Calculated properties

crystal	symmetry	system	method	remark	result	expt.
rock-salt ScSe	Fm-3m	+2.4% uniaxial strain along [111]	PBE	-	volume 20.7 Å³/atom	unstrained ScSe (Fm-3m): volume = 20.09 Å³/atom (diffraction)
tetragonal perovskite PbTiO3	-	biaxial ε∥ = -3.6%, (001) plane	TPSS	-	E_strain 15.59 meV atom⁻¹; mean in-plane stress σ∥ (positive = tensile) -4.288 GPa	-
Ru2Co4InAl	R-3m	-	WC	-	D(E) averaged from about 0.2 eV below to about 0.2 eV above EF 0.709 states/eV per atom; electron spin polarization in an energy window around EF -26.44 %; highest spin moment of any atom 1.535 μB	-
YAgO2	P63/mmc	+2.4% biaxial strain in the (0001) plane	PET-OMAD-S+D3(BJ) (machine-learned potential)	-	volume 16.3 Å³/atom	-
MgI2	R-3m	(0001)-plane biaxial strain: -2.4%, cell clamped out of plane	vdW-DF	-	computed direct band gap 3.832 eV	-
Pb2CuCdO4	P4/mmm	-	PBE	doubtful	minimum distance from Cd to its nearest neighbors 1.987 Å; longest Cd bond length in the first coordination shell 1.987 Å	-
AlBN2	P-6m2	-	LDA	-	volume 11.9 Å³/atom	-
B2 IrAl	Pm-3m	-	WC	-	volume 13.4 Å³/atom	-
Ca2CdSnF8	P4mm	-	PET-MAD-S 1.6+D3(BJ) (machine-learned potential)	-	formation energy from the elements -3.18 eV atom⁻¹	-
In3GaPAs3	Pmm2	(001)-plane biaxial strain: -3%, cell clamped out of plane	r2SCAN	-	computed direct band gap 0.758 eV	-
TiNbCSi	R3m	-	LDA	-	volume 13.1 Å³/atom	-
SnSSe	-	freestanding sheet, in-plane strain: +3%, biaxial	PBE+SOC	-	direction-averaged hole mass mh (harmonic mean) 0.374 m0	-
InAl3P4	R3m	-	PBE	-	formation energy from the elements -0.51 eV atom⁻¹	-
KBiZr2O6	P4/mmm	-	PBE	doubtful: it includes the strain energy of another functional's geometry	formation energy from the elements -2.51 eV atom⁻¹	-
AlNbO4	P-4m2	-	PBE	-	computed band gap 2.09 eV	-
HfN	P6_3/mmc	under 5 GPa	LDA	doubtful	average Fermi velocity 5.099 10⁵ m/s	-